{"compound": "PdSnSb2", "space_group": "R3m", "method": "LDA", "formation enthalpy [eV atom⁻¹]": 0.06}
{"compound": "NiZnSn2", "space_group": "P-3m1", "method": "TPSS", "remark": "doubtful: it includes the strain energy of another functional's geometry", "formation enthalpy [eV atom⁻¹]": -0.15}
{"compound": "KCuVN2", "space_group": "P-4m2", "method": "LDA", "remark": "doubtful: it includes the strain energy of another functional's geometry", "formation enthalpy [eV atom⁻¹]": -0.54}
{"compound": "K3NaTe2O6", "space_group": "P-3", "method": "r²SCAN", "formation enthalpy [eV atom⁻¹]": -1.66}
{"compound": "GaBNAs", "space_group": "Pmn21", "method": "PET-MAD-S 1.6 (machine-learned potential)", "formation enthalpy [eV atom⁻¹]": -0.31}
{"compound": "PdNi3SiGe3", "space_group": "Pm", "method": "LDA", "remark": "doubtful: it includes the strain energy of another functional's geometry", "formation enthalpy [eV atom⁻¹]": -0.44}
{"compound": "Zn3Bi2", "space_group": "Pn-3m", "method": "PBEsol", "formation enthalpy [eV atom⁻¹]": 0.30}
{"compound": "Ba2TiRuO6", "space_group": "P4/mmm", "method": "PBEsol", "remark": "doubtful: it includes the strain energy of another functional's geometry", "formation enthalpy [eV atom⁻¹]": -2.55}
{"compound": "marcasite-type RuSb2", "space_group": "Pnnm", "experimental value": "formation enthalpy -50.4 kJ/mol (give or take 0.016, by direct synthesis calorimetry)", "method": "r²SCAN", "formation enthalpy [eV atom⁻¹]": -0.29}
{"compound": "Zn4Se3Te", "space_group": "Cm", "method": "LDA", "formation enthalpy [eV atom⁻¹]": -0.57}
{"compound": "LiSbSe2", "space_group": "Cm", "method": "PBE", "formation enthalpy [eV atom⁻¹]": -0.63}
{"compound": "SnWS3Se", "space_group": "P3m1", "method": "PBE+D3(BJ)", "formation enthalpy [eV atom⁻¹]": -0.42}
{"compound": "BaPbZr2O6", "space_group": "Amm2", "method": "PBEsol", "formation enthalpy [eV atom⁻¹]": -2.98}
{"compound": "WTeCrMoSe12", "space_group": "P4", "method": "PBEsol", "formation enthalpy [eV atom⁻¹]": -0.02}
{"compound": "PbAl2SnO6", "space_group": "P4/mmm", "method": "PBE", "remark": "doubtful: it includes the strain energy of another functional's geometry", "formation enthalpy [eV atom⁻¹]": -1.73}
{"compound": "In4PAs2Sb", "space_group": "Aem2", "method": "r²SCAN", "remark": "doubtful: it includes the strain energy of another functional's geometry", "formation enthalpy [eV atom⁻¹]": -0.32}
{"compound": "Ba2YNbO6", "space_group": "Fm-3m", "method": "LDA", "formation enthalpy [eV atom⁻¹]": -3.47}
{"compound": "Ba2TiZrO6", "space_group": "P4/mmm", "method": "SevenNet-l3i5 (machine-learned potential)", "formation enthalpy [eV atom⁻¹]": -3.14}
{"compound": "ScAl3N4", "space_group": "Pm-3m", "method": "PBE", "formation enthalpy [eV atom⁻¹]": -1.44}
{"compound": "BaCaPt3O8", "space_group": "R3m", "method": "revTPSS", "remark": "doubtful: it includes the strain energy of another functional's geometry", "formation enthalpy [eV atom⁻¹]": -1.24}
{"compound": "SnSi13", "space_group": "R3", "method": "PBEsol", "formation enthalpy [eV atom⁻¹]": 0.03}
{"compound": "HfNb7N8", "space_group": "Pmmm", "method": "vdW-DF-C09", "formation enthalpy [eV atom⁻¹]": -1.56}
{"compound": "Ga4SbAs3", "space_group": "P-43m", "method": "MS2", "formation enthalpy [eV atom⁻¹]": -0.27}
{"compound": "InGa2PAs2", "space_group": "P3m1", "method": "PET-OMat-S (machine-learned potential)", "formation enthalpy [eV atom⁻¹]": -0.28}